Simulation summary

compound; space group; system; functional; result; experiment
Pd3NiNb4Ta4; No. 107; at 1.5 gigapascals; r2SCAN meta-GGA; "lattice parameter along the a axis 4.621 Å; unit-cell edge length c 18.48 Å; volumetric mass density 12.39 g/cm³; nearest-neighbor distance averaged over all atoms 2.716 Å; min. Nb–1NN distance 2.789 Å; maximum distance from Nb to its first-shell neighbors 3.298 Å"; -
FrAtBrCl; R3m; -; r2SCAN meta-GGA; "lattice parameter along the a axis 6.617 Å; unit-cell edge length c 13.03 Å; volumetric mass density 5.532 g/cm³; nearest-neighbor distance averaged over all atoms 2.957 Å; average distance between At and its 2 nearest neighbours 2.711 Å"; -
W4SeTe7; No. 8; +0.8% strain applied along the [001] axis; r²SCAN+rVV10; "lattice parameter along the a axis 28.87 Å; b-axis lattice constant 3.503 Å; unit-cell edge length c 6.123 Å; volumetric mass density 9.371 g/cm³; nearest-neighbor distance averaged over all atoms 2.677 Å; min. Te–1NN distance 2.716 Å"; -
Sc2Te3 (scandium sesquitelluride); No. 15; at 6 gigapascals; r2SCAN meta-GGA; "lattice parameter along the a axis 6.923 Å; b-axis lattice constant 12.01 Å; unit-cell edge length c 6.892 Å; volumetric mass density 5.807 g/cm³; nearest-neighbor distance averaged over all atoms 2.828 Å; min. Te–1NN distance 2.818 Å"; Sc2Te3 (Sc2Te3 type, rhombohedral, R-3m) at ambient pressure: density 5.26 g/cm³ (298 K)
AuSiAs; No. 160; +3% strain applied along the [11-20] axis; r2SCAN meta-GGA; "lattice parameter along the a axis 3.660 Å; unit-cell edge length c 17.63 Å; volumetric mass density 7.182 g/cm³; nearest-neighbor distance averaged over all atoms 2.332 Å; min. Au–1NN distance 2.313 Å; maximum distance from Au to its first-shell neighbors 2.488 Å"; -
γ-P3N5; Imm2; at 8 GPa; r2SCAN meta-GGA; "lattice parameter along the a axis 2.594 Å; b-axis lattice constant 12.65 Å; unit-cell edge length c 4.292 Å; volumetric mass density 3.844 g/cm³; nearest-neighbor distance averaged over all atoms 1.648 Å; min. N–1NN distance 1.567 Å"; "P3N5 (Imm2): a = 2.617 Å (powder, synchrotron XRD, on the paper's own axes); P3N5 (γ, Imm2) at ambient pressure: density 3.65 g/cm³"
η-trimanganese dinitride; -; under biaxial strain of +3% in the (001) plane; r2SCAN meta-GGA; "lattice parameter along the a axis 3.051 Å; volumetric mass density 5.753 g/cm³; nearest-neighbor distance averaged over all atoms 1.979 Å; min. Mn–1NN distance 1.922 Å; maximum distance from Mn to its first-shell neighbors 2.158 Å"; unstrained Mn3N2 (I4/mmm): a = 2.977, c = 12.265 Å (powder, XRD Rietveld refinement)
Zn2CaSi2; No. 139; -; r2SCAN meta-GGA; "lattice parameter along the a axis 4.203 Å; unit-cell edge length c 10.12 Å; volumetric mass density 4.215 g/cm³; nearest-neighbor distance averaged over all atoms 2.576 Å; min. Ca–1NN distance 3.194 Å; maximum distance from Ca to its first-shell neighbors 3.290 Å"; a = 4.173, c = 10.576 Å (single crystal, single-crystal X-ray diffraction)
In3MgBa; No. 119; -; r2SCAN meta-GGA; "lattice parameter along the a axis 4.838 Å; unit-cell edge length c 12.61 Å; volumetric mass density 5.695 g/cm³; nearest-neighbor distance averaged over all atoms 3.078 Å"; -
Tl2HSI; No. 99; -; r2SCAN meta-GGA; "lattice parameter along the a axis 5.956 Å; unit-cell edge length c 4.231 Å; volumetric mass density 6.293 g/cm³; nearest-neighbor distance averaged over all atoms 2.512 Å"; -
InAsSSe3; No. 1; -; DFT (PBEsol); "lattice parameter along the a axis 5.745 Å; b-axis lattice constant 5.791 Å; unit-cell edge length c 6.286 Å; volumetric mass density 4.683 g/cm³; nearest-neighbor distance averaged over all atoms 2.329 Å"; -
CuF3; R-3c; -; r2SCAN meta-GGA; "lattice parameter along the a axis 5.039 Å; unit-cell edge length c 12.93 Å; volumetric mass density 4.226 g/cm³; nearest-neighbor distance averaged over all atoms 1.869 Å"; -
ZnAgCaSi2; No. 119; under biaxial strain of +3% in the (001) plane; r2SCAN meta-GGA; "lattice parameter along the a axis 4.316 Å; unit-cell edge length c 10.30 Å; volumetric mass density 4.667 g/cm³; nearest-neighbor distance averaged over all atoms 2.612 Å; min. Ca–1NN distance 3.264 Å; maximum distance from Ca to its first-shell neighbors 3.359 Å"; -
antifluorite dipotassium sulfide; -; +3% strain applied along the [111] axis; DFT (PBEsol); "lattice parameter along the a axis 7.375 Å; volumetric mass density 1.827 g/cm³; nearest-neighbor distance averaged over all atoms 3.174 Å; min. S–1NN distance 3.174 Å; maximum distance from S to its first-shell neighbors 3.253 Å; ⟨ε⊥⟩ -0.882 %"; "unstrained K2S (Fm-3m): density 1805 kg/m³ (287 K); unstrained K2S (fluorite, Fm-3m): a = 7.39 Å (X-ray diffraction)"
LaH2Br; No. 166; at 1.5 gigapascals; HSE06+D3; "lattice parameter along the a axis 3.988 Å; unit-cell edge length c 30.97 Å; volumetric mass density 5.159 g/cm³; nearest-neighbor distance averaged over all atoms 2.505 Å; min. H–1NN distance 2.315 Å; maximum distance from H to its first-shell neighbors 2.670 Å"; -
fluorite thorium oxide; -; -1.5% strain applied along the [111] axis; r2SCAN meta-GGA; "lattice parameter along the a axis 5.594 Å; volumetric mass density 10.02 g/cm³; nearest-neighbor distance averaged over all atoms 2.396 Å; min. Th–1NN distance 2.396 Å; maximum distance from Th to its first-shell neighbors 2.431 Å; ⟨ε⊥⟩ 0.509 %"; unstrained ThO2 (cubic, Fm-3m): a = 5.59 Å, density 10010 kg/m³, or 10.01 g/cm³